Calculated properties

[LDA] Mg2Sn2S3Se in Cm: E_form = -1.00 eV/atom
[HSE06@PBE] AuGaI4 in C2/m, at 3 GPa: computed minimum vertical band gap = 1.134 eV
[PBEsol] GaZnInO4 in R3m, on the lattice of GaCdInO4: lowest ω_opt(Γ) (< 0 if imaginary) = 85.84 1/cm
[PBEsol] Li2TiWO6 in R3: volume per atom = 10.5 A^3/atom
[LDA] Ti2Pd3AlI2 in I-4m2: volume per atom = 20.0 A^3/atom
[PBEsol] vacancy-ordered double perovskite cesium tin(IV) iodide (remark: without LO-TO splitting): maximum zone-center phonon frequency (no LO-TO splitting) = 157 1/cm
[RPBE] Na3N in P63/mmc: volume per atom = 17.8 A^3/atom; vs experiment: Na3N (Pm-3m): volume 26.37 Å³/atom (293 K, diffraction)
[rev-vdW-DF2] SnGe3Se4 in Pm: electron effective mass = 0.23 m_e
[LDA] Pt2Pd2GeSi3 in Pm, -4.5% biaxial strain in the (001) plane: volume per atom = 14.2 A^3/atom
[RPBE] ZrVSi2 in P21/m: density of electronic states g(E) within roughly 0.2 eV on either side of the Fermi level = 0.616 states/eV per atom
[r2SCAN] KSrZrNbO6 in P4/nmm: mass per unit volume = 4.966 g/cm³, average nearest-neighbor distance = 2.174 Å, lattice parameter a = 5.773 Å, lattice parameter c = 8.164 Å
[PBE] CdHgBe2S4 in P3m1 (remark: without LO-TO splitting): maximum zone-center phonon frequency (no LO-TO splitting) = 622 1/cm
[PBEsol] VMoN2 in P-3m1: lattice parameter a = 2.782 Å, lattice parameter c = 5.443 Å, mass per unit volume = 7.958 g/cm³, average nearest-neighbor distance = 2.080 Å, shortest N nearest-neighbour distance = 2.055 Å, first-shell N bond distance (max.) = 2.158 Å
[PET-OMat-S (machine-learned potential)] lithium aluminum telluride in R3m: elastic stiffness coefficient c44 = 8.06 GPa
[PBE] Ge3SnTi2O9 in P4/mmm: lowest ω_opt(Γ) (< 0 if imaginary) = -239.8 1/cm
[PET-OMAD-S (machine-learned potential)] Sb3As in R-3m, +3% biaxial strain in the (0001) plane (remark: without LO-TO splitting): maximum zone-center phonon frequency (no LO-TO splitting) = 154 1/cm